{"formula": "luzonite-type Ga₃InP₄", "case": "silicon atom occupying a phosphorus lattice site (Si_P), x_Si = 12.5%", "xc": "r2SCAN meta-GGA", "computed widest gap near the Fermi level [eV]": 0.774, "computed gap between filled and empty levels [eV]": 0.000}
{"formula": "SnGe2N4", "sg": "P21/m", "case": "Sb substituting for Ge (site 1 of 2), 1 in 12", "xc": "PBEsol+D3(BJ)", "computed widest gap near the Fermi level [eV]": 0.903, "computed gap between filled and empty levels [eV]": 0.000}
{"formula": "Y₂TaNbO₈ (yttrium tantalum niobium oxide)", "sg": "C2", "case": "neutral yttrium vacancy (V_Y) (site 2 of 2), 24-atom host supercell", "xc": "r2SCAN meta-GGA", "computed widest gap near the Fermi level [eV]": 2.668, "computed gap between filled and empty levels [eV]": 0.219}
{"formula": "Cs₂NiO₂ (cesium nickel oxide)", "sg": "I4/mmm", "case": "neutral nickel self-interstitial (Niᵢ), 25-atom host supercell", "xc": "DFT (PBEsol)", "computed widest gap near the Fermi level [eV]": 0.281, "computed gap between filled and empty levels [eV]": 0.092}
{"formula": "MgSiO₃", "sg": "C2/m", "xc": "HSE06@PBE", "computed widest gap near the Fermi level [eV]": 6.575, "computed gap between filled and empty levels [eV]": 6.575, "lab value": "MgSiO3 (enstatite, Pbca): band gap = 8.8 eV (300 K, normal-incidence specular reflectance)"}
{"formula": "Pb₈SSe₃Te₄", "sg": "C2/m", "xc": "HSE06@PBE", "computed widest gap near the Fermi level [eV]": 0.772, "computed gap between filled and empty levels [eV]": 0.772}
{"formula": "cristobalite-type BAsO₄", "sg": "I4̄", "case": "neutral arsenic on the boron site (As_B), 30-atom host supercell", "xc": "RPBE", "computed widest gap near the Fermi level [eV]": 2.842, "computed gap between filled and empty levels [eV]": 2.842}
{"formula": "ZnCdSSe", "sg": "P3m1", "xc": "PBE0", "computed widest gap near the Fermi level [eV]": 2.409, "computed gap between filled and empty levels [eV]": 2.409, "lab value": "Cd0.5Zn0.5S0.5Se0.5 (wurtzite, P63mc): band gap = 2.43 eV (film, 300 K, optical transmission)"}
{"formula": "BaSr₂Ti₃O₉ (barium strontium titanium oxide)", "sg": "P3̄m1", "case": "antimony atom occupying a titanium lattice site (Sb_Ti) (site 1 of 2), 1 out of 9", "xc": "HSE06 hybrid DFT", "computed widest gap near the Fermi level [eV]": 3.338, "computed gap between filled and empty levels [eV]": 0.000, "net spin moment of the cell [μB]": 1, "largest spin moment on one atom [μB]": 0.113}
{"formula": "HfSSe", "case": "I substituting for S in a sheet, 25% I", "xc": "DFT (PBE)", "computed widest gap near the Fermi level [eV]": 0.700, "computed gap between filled and empty levels [eV]": 0.000}
{"formula": "Mg₂ZnO₃ (magnesium zinc oxide)", "sg": "P3̄m1", "case": "neutral oxygen vacancy (V_O) (next to 6 Mg), 24-atom host supercell", "xc": "DFT (PBEsol)", "computed widest gap near the Fermi level [eV]": 1.010, "computed gap between filled and empty levels [eV]": 0.866}
{"formula": "ilmenite-type NiMnO₃", "sg": "R3̄", "case": "neutral oxygen vacancy (V_O), 40-atom host supercell", "xc": "DFT (PBEsol)", "computed widest gap near the Fermi level [eV]": 0.241, "computed gap between filled and empty levels [eV]": 0.000, "lab value": "NiMnO3 (rhombohedral, R-3): band gap = 2.2 eV (nanostructure, UV-visible absorption)"}
{"formula": "spinel CdAl2S4", "sg": "Fd-3m", "case": "As substituting for S, 12.5% As", "xc": "HSE06 hybrid DFT", "remark": "doubtful: the moment doesn't fit the electron count, so bands are partly filled on this k-mesh", "computed widest gap near the Fermi level [eV]": 1.441, "computed gap between filled and empty levels [eV]": 0.000, "net spin moment of the cell [μB]": 0.500, "largest spin moment on one atom [μB]": 0.155, "lab value": "CdAl2S4 (I-4): optical gap = 3.94 eV (assuming a direct transition, at 85 K, from optical transmittance and reflectance, on a single crystal)"}
{"formula": "In4TeSeS2", "sg": "P3m1", "case": "As substituting for Se, under -1.5% of biaxial strain in the (0001) plane (on the ordered crystal's own axes), 1 in 4", "xc": "PBE+D3", "computed widest gap near the Fermi level [eV]": 0.312, "computed gap between filled and empty levels [eV]": 0.000}
{"formula": "Ga₄SeS₃", "sg": "P3m1", "case": "neutral selenium on the sulfur site (Se_S) (site 1 of 3), 32-atom host supercell", "xc": "PBE+D3(BJ)", "computed widest gap near the Fermi level [eV]": 1.335, "computed gap between filled and empty levels [eV]": 1.335}
{"formula": "BiSbO4", "sg": "Cmmm", "xc": "r2SCAN meta-GGA", "computed widest gap near the Fermi level [eV]": 1.338, "computed gap between filled and empty levels [eV]": 1.338}
{"formula": "M'-TaYO₄", "xc": "mBJ", "computed widest gap near the Fermi level [eV]": 5.199, "computed gap between filled and empty levels [eV]": 5.199, "lab value": "optical gap = 5.1 eV (at an unstated temperature, from absorption and luminescence, on a powder)"}
{"formula": "Ba2HfZrO6", "sg": "P4/mmm", "case": "neutral O vacancy (next to 1 Hf and 1 Zr), 30-atom cell", "xc": "DFT (PBE)", "computed widest gap near the Fermi level [eV]": 2.768, "computed gap between filled and empty levels [eV]": 0.389}
{"formula": "HfZr2TiO8", "sg": "I-42m", "xc": "HSE06 hybrid DFT", "computed widest gap near the Fermi level [eV]": 5.006, "computed gap between filled and empty levels [eV]": 5.006}
{"formula": "Ga₇P₆As", "sg": "Cm", "case": "germanium atom occupying a gallium lattice site (Ge_Ga) (site 2 of 4), 1 out of 14", "xc": "DFT (PBE)", "computed widest gap near the Fermi level [eV]": 0.763, "computed gap between filled and empty levels [eV]": 0.000}
{"formula": "Mo2S3Se", "sg": "P3m1", "case": "neutral F interstitial, 24-atom cell", "xc": "DFT-LDA", "computed widest gap near the Fermi level [eV]": 0.487, "computed gap between filled and empty levels [eV]": 0.000, "lab value": "Mo2S3Se (alloy, P63/mmc): optical gap = 1.79 eV (1 layer, photoluminescence)"}
{"formula": "LaY2LuO6", "sg": "Pm", "case": "neutral Y vacancy (4-fold site), 30-atom cell", "xc": "HSE06+D3(BJ)", "computed widest gap near the Fermi level [eV]": 3.446, "computed gap between filled and empty levels [eV]": 0.000, "net spin moment of the cell [μB]": 3, "largest spin moment on one atom [μB]": 0.649}
{"formula": "LiAlS2", "sg": "R3m", "case": "neutral Al interstitial, 28-atom cell", "xc": "DFT (PBEsol)", "computed widest gap near the Fermi level [eV]": 1.663, "computed gap between filled and empty levels [eV]": 0.000}
{"formula": "In₃AlO₆ (indium aluminum oxide)", "sg": "R3", "xc": "HSE06@PBE", "computed widest gap near the Fermi level [eV]": 3.110, "computed gap between filled and empty levels [eV]": 3.110}